DFT results

optB88-vdW gives Ba2PbWO6 (barium lead tungsten oxide) in #12 (remark: without LO-TO splitting) a highest Γ-point phonon frequency of 766 cm-1.

HSE06 hybrid DFT gives lithium orthoniobate (Li3NbO4) in #12 (remark: doubtful: it includes the strain energy of another functional's geometry) an enthalpy of formation of -2.49 eV per atom.

r2SCANh gives nitrogen (N) in #71 (at 1.5 GPa) a theoretical band-gap energy of 8.56 eV. In the lab, N2 (Pa-3) shows an optical gap of 8.5 eV (film, 6 K, VUV absorption).

HSE06 hybrid DFT gives CdSb2 (cadmium antimonide) in #164 (remark: doubtful: it includes the strain energy of another functional's geometry) an enthalpy of formation of 0.07 eV per atom.